DFT results

## C₄H₅N₂O₃P (#14), pressurized to 4 GPa
rVV10 results
volume: 9 Å3/atom
experiment: C4H5N2O3P (P21/c) at ambient pressure: volume = 10.90 Å³/atom (293 K, diffraction)

## ordered Hf₀.₅Zr₀.₅VS₂Se₂ (#12)
rev-vdW-DF2 results
volume: 21 Å3/atom

## rock-salt YTe (Fm-3m)
LDA results
volume: 27 Å3/atom
experiment: volume = 28.30 Å³/atom (diffraction)

## ordered Sn₂Ge₀.₅Si₀.₅C (#6), pressurized to 2 GPa
r2SCAN results
volume: 22 Å3/atom